Crystal & Space group & System & Functional & Remark & Result & measured \\
\hline
CdSiSeTe2 & R3m & - & LDA & - & G_VRH 13.29 GPa; isotropic Young's modulus in the Voigt–Reuss–Hill (VRH) scheme 35.59 GPa; elastic modulus C11 78.22 GPa; elastic modulus C12 45.85 GPa; elastic modulus C13 19.20 GPa; elastic modulus C33 39.65 GPa & - \\
CuZn6O7 & Imm2 & - & MACE-MPA-0 (machine-learned potential) & - & G_VRH 33.78 GPa; isotropic Young's modulus in the Voigt–Reuss–Hill (VRH) scheme 92.93 GPa; νH 0.376; polycrystalline longitudinal sound velocity 5.584 km s⁻¹; polycrystalline transverse sound velocity 2.492 km s⁻¹; Debye temperature ΘD from the average sound velocity 361.8 K & - \\
ordered Si0.5Sn0.5 & P-6m2, #187 & - & MACE-MPA-0 (machine-learned potential) & - & G_VRH 22.03 GPa; isotropic Young's modulus in the Voigt–Reuss–Hill (VRH) scheme 58.61 GPa; elastic modulus C11 84.77 GPa; elastic modulus C12 47.26 GPa; elastic modulus C13 33.06 GPa; elastic modulus C33 122.6 GPa & - \\
gray As & R-3m, #166 & - & LDA & - & G_VRH 41.99 GPa; isotropic Young's modulus in the Voigt–Reuss–Hill (VRH) scheme 102.1 GPa; νH 0.215 & Young's modulus 75.8 GPa \\
CsCl-type MgRh & Pm-3m & - & MACE-MPA-0 (machine-learned potential) & - & G_VRH 57.23 GPa; isotropic Young's modulus in the Voigt–Reuss–Hill (VRH) scheme 145.7 GPa; elastic modulus C11 162.8 GPa; elastic modulus C12 78.62 GPa; elastic modulus C44 70.28 GPa; νH 0.273 & - \\
ordered CdS0.25Se0.25Te0.5 & P3m1, #156 & 30% unlike-species pairs, P3m1 ordering & SevenNet-l3i5 (machine-learned potential) & - & G_VRH 12.31 GPa; isotropic Young's modulus in the Voigt–Reuss–Hill (VRH) scheme 33.37 GPa; elastic modulus C11 54.51 GPa; elastic modulus C12 33.02 GPa; elastic modulus C13 26.18 GPa; elastic modulus C33 65.99 GPa & - \\
Ta2YLaO8 & C2, #5 & - & SevenNet-l3i5 (machine-learned potential) & - & G_VRH 59.07 GPa; isotropic Young's modulus in the Voigt–Reuss–Hill (VRH) scheme 154.7 GPa; νH 0.309; polycrystalline longitudinal sound velocity 5.363 km s⁻¹; polycrystalline transverse sound velocity 2.818 km s⁻¹; Debye temperature ΘD from the average sound velocity 395.5 K & - \\
ordered IrGe0.5Si0.5 & P21/m, #11 & - & PET-OMat-S (machine-learned potential) & - & G_VRH 75.36 GPa; isotropic Young's modulus in the Voigt–Reuss–Hill (VRH) scheme 199.6 GPa; νH 0.325; polycrystalline longitudinal sound velocity 4.697 km s⁻¹; polycrystalline transverse sound velocity 2.394 km s⁻¹; Debye temperature ΘD from the average sound velocity 321.6 K & - \\
Na2CuGe2O6 & P21/c & - & SevenNet-0 (machine-learned potential) & - & G_VRH 17.34 GPa; isotropic Young's modulus in the Voigt–Reuss–Hill (VRH) scheme 44.85 GPa; νH 0.293; polycrystalline longitudinal sound velocity 4.078 km s⁻¹; polycrystalline transverse sound velocity 2.206 km s⁻¹; Debye temperature ΘD from the average sound velocity 298.1 K & - \\
InBPAs & P-4m2, #115 & - & PET-MAD-S 1.6 (machine-learned potential) & - & G_VRH 47.75 GPa; isotropic Young's modulus in the Voigt–Reuss–Hill (VRH) scheme 122.2 GPa; elastic modulus C11 142.5 GPa; elastic modulus C12 55.75 GPa; elastic modulus C13 67.11 GPa; elastic modulus C33 174.9 GPa & - \\
Na6SiS & P-6m2 & - & PET-OMat-S (machine-learned potential) & - & G_VRH 4.15 GPa; isotropic Young's modulus in the Voigt–Reuss–Hill (VRH) scheme 11.60 GPa; elastic modulus C11 26.62 GPa; elastic modulus C12 25.13 GPa; elastic modulus C13 7.23 GPa; elastic modulus C33 40.64 GPa & - \\
NiCoB & Fmmm, #69 & - & MACE-MPA-0 (machine-learned potential) & - & G_VRH 107.8 GPa; isotropic Young's modulus in the Voigt–Reuss–Hill (VRH) scheme 281.7 GPa; νH 0.306; polycrystalline longitudinal sound velocity 6.863 km s⁻¹; polycrystalline transverse sound velocity 3.628 km s⁻¹; Debye temperature ΘD from the average sound velocity 587.5 K & - \\
Sn3Ag7Au2 & Amm2, #38 & - & PET-OMAD-S (machine-learned potential) & - & G_VRH 8.83 GPa; isotropic Young's modulus in the Voigt–Reuss–Hill (VRH) scheme 25.69 GPa; νH 0.454; polycrystalline longitudinal sound velocity 3.072 km s⁻¹; polycrystalline transverse sound velocity 0.892 km s⁻¹; Debye temperature ΘD from the average sound velocity 114.0 K & - \\
ordered AlIn0.5Ga0.5Se3 & P-3m1, #164 & - & PET-MAD-S 1.6 (machine-learned potential) & - & G_VRH 16.65 GPa; isotropic Young's modulus in the Voigt–Reuss–Hill (VRH) scheme 43.20 GPa; elastic modulus C11 79.21 GPa; elastic modulus C12 38.54 GPa; elastic modulus C13 19.04 GPa; elastic modulus C33 38.75 GPa & - \\
ZrFe2BaO6 & R3, #146 & - & CHGNet 0.3.0 (machine-learned potential) & - & G_VRH 34.17 GPa; isotropic Young's modulus in the Voigt–Reuss–Hill (VRH) scheme 92.89 GPa; elastic modulus C11 221.0 GPa; elastic modulus C12 108.2 GPa; elastic modulus C13 65.24 GPa; elastic modulus C33 128.0 GPa & - \\
B1 ZrN & - & - & MACE-MPA-0 (machine-learned potential) & - & G_VRH 127.1 GPa; isotropic Young's modulus in the Voigt–Reuss–Hill (VRH) scheme 326.0 GPa; elastic modulus C11 482.8 GPa; elastic modulus C12 133.6 GPa; elastic modulus C44 102.5 GPa; νH 0.283 & shear modulus 157 GPa (cubic rocksalt), Young's modulus 510 GPa (fcc), C11 471 GPa (295 K, neutron scattering), C12 88 GPa (rock salt), C44 138 GPa (rock salt), Poisson's ratio 0.25 \\
HfZnO3 & R3c, #161 & - & MACE-MPA-0+D3(BJ) (machine-learned potential) & - & G_VRH 78.67 GPa; isotropic Young's modulus in the Voigt–Reuss–Hill (VRH) scheme 195.5 GPa; elastic modulus C11 235.0 GPa; elastic modulus C12 71.65 GPa; elastic modulus C13 74.87 GPa; elastic modulus C33 224.8 GPa & - \\
BN & P-6m2, #187 & - & LDA & - & G_VRH 104.1 GPa; isotropic Young's modulus in the Voigt–Reuss–Hill (VRH) scheme 255.0 GPa; elastic modulus C11 959.4 GPa; elastic modulus C12 237.7 GPa; elastic modulus C13 -1.00 GPa & BN (zincblende, F-43m): shear modulus 410 GPa (ceramic, resonance ultrasound spectroscopy with micromechanics correction); BN (α, P63/mmc): Young's modulus 33.73 GPa (ceramic, 298 K, hot-pressed, perpendicular to pressing direction) \\
L12 PtFe3 & Pm-3m & - & PET-OMat-S (machine-learned potential) & - & G_VRH 38.77 GPa; isotropic Young's modulus in the Voigt–Reuss–Hill (VRH) scheme 106.0 GPa; elastic modulus C11 154.7 GPa; elastic modulus C12 122.5 GPa; elastic modulus C44 68.85 GPa; νH 0.367 & - \\
ordered Sn0.2Si0.8 & C2/m, #12 & keeping the GeSi4 lattice & PBEsol & - & G_VRH 47.86 GPa; isotropic Young's modulus in the Voigt–Reuss–Hill (VRH) scheme 126.0 GPa; νH 0.317; polycrystalline longitudinal sound velocity 6.906 km s⁻¹; polycrystalline transverse sound velocity 3.578 km s⁻¹; Debye temperature ΘD from the average sound velocity 435.5 K & - \\
Mg3SeTe2 & P3m1 & - & MACE-MPA-0 (machine-learned potential) & - & G_VRH 13.71 GPa; isotropic Young's modulus in the Voigt–Reuss–Hill (VRH) scheme 36.98 GPa; elastic modulus C11 62.80 GPa; elastic modulus C12 31.16 GPa; elastic modulus C13 26.92 GPa; elastic modulus C33 69.98 GPa & - \\
Pt5Fe4Mn & P2/m, #10 & - & MACE-MPA-0 (machine-learned potential) & not the ground state & G_VRH 75.29 GPa; isotropic Young's modulus in the Voigt–Reuss–Hill (VRH) scheme 199.5 GPa & - \\
NbSrKPO6 & F-43m, #216 & - & MACE-MPA-0 (machine-learned potential) & - & G_VRH 90.78 GPa; isotropic Young's modulus in the Voigt–Reuss–Hill (VRH) scheme 231.3 GPa; elastic modulus C11 265.4 GPa; elastic modulus C12 123.1 GPa; elastic modulus C44 106.9 GPa; νH 0.274 & - \\
CdNaP & P63mc, #186 & - & PET-OMAD-S+D3(BJ) (machine-learned potential) & - & G_VRH 18.48 GPa; isotropic Young's modulus in the Voigt–Reuss–Hill (VRH) scheme 46.77 GPa; elastic modulus C11 105.1 GPa; elastic modulus C12 36.32 GPa; elastic modulus C13 9.58 GPa; elastic modulus C33 33.92 GPa & - \\
Fe2Ni & C2/m, #12 & - & MEAM (force field) & doubtful: it relaxed to a cell whose proportions differ from the given one's by over 8% & G_VRH 57.36 GPa; isotropic Young's modulus in the Voigt–Reuss–Hill (VRH) scheme 154.9 GPa; ω_max(Γ) of the simulation cell 269.4 1/cm; νH 0.350; polycrystalline longitudinal sound velocity 5.547 km s⁻¹; polycrystalline transverse sound velocity 2.662 km s⁻¹ & - \\
MoNb5N6 & Cmmm & - & SevenNet-0 (machine-learned potential) & - & G_VRH 88.51 GPa; isotropic Young's modulus in the Voigt–Reuss–Hill (VRH) scheme 242.3 GPa; νH 0.369; polycrystalline longitudinal sound velocity 7.237 km s⁻¹; polycrystalline transverse sound velocity 3.301 km s⁻¹; Debye temperature ΘD from the average sound velocity 498.4 K & - \\
Ba2AlTaO6 & P4/mmm & - & SevenNet-l3i5 (machine-learned potential) & - & G_VRH 97.31 GPa; isotropic Young's modulus in the Voigt–Reuss–Hill (VRH) scheme 240.0 GPa; elastic modulus C11 291.1 GPa; elastic modulus C12 99.82 GPa; elastic modulus C13 98.65 GPa; elastic modulus C33 195.7 GPa & - \\
MgSnAs2 & P3m1 & - & PBE & doubtful & G_VRH 16.44 GPa; isotropic Young's modulus in the Voigt–Reuss–Hill (VRH) scheme 43.76 GPa; elastic modulus C11 73.01 GPa; elastic modulus C12 42.26 GPa; elastic modulus C13 22.24 GPa; elastic modulus C33 71.69 GPa & - \\
Y4GaN5 & R3m & - & PET-MAD-S 1.6 (machine-learned potential) & - & G_VRH 34.89 GPa; isotropic Young's modulus in the Voigt–Reuss–Hill (VRH) scheme 95.32 GPa; elastic modulus C11 174.0 GPa; elastic modulus C12 93.36 GPa; elastic modulus C13 79.63 GPa; elastic modulus C33 216.5 GPa & - \\
Sb4Se3Te3 & Pm & - & MACE-MPA-0+D3(BJ) (machine-learned potential) & - & G_VRH 9.40 GPa; isotropic Young's modulus in the Voigt–Reuss–Hill (VRH) scheme 24.94 GPa & - \\
ordered GaSb0.25As0.75 & P-43m, #215 & keeping the In4SbAs3 lattice & PET-OMat-S (machine-learned potential) & - & G_VRH 25.04 GPa; isotropic Young's modulus in the Voigt–Reuss–Hill (VRH) scheme 51.07 GPa; elastic modulus C11 46.13 GPa; elastic modulus C12 3.53 GPa; elastic modulus C44 27.89 GPa; νH 0.020 & - \\
zinc-blende Si0.5Ge0.5 & F-43m, #216 & - & PBEsol & - & G_VRH 57.50 GPa; isotropic Young's modulus in the Voigt–Reuss–Hill (VRH) scheme 139.5 GPa; elastic modulus C11 138.3 GPa; elastic modulus C12 52.47 GPa; elastic modulus C44 69.92 GPa & - \\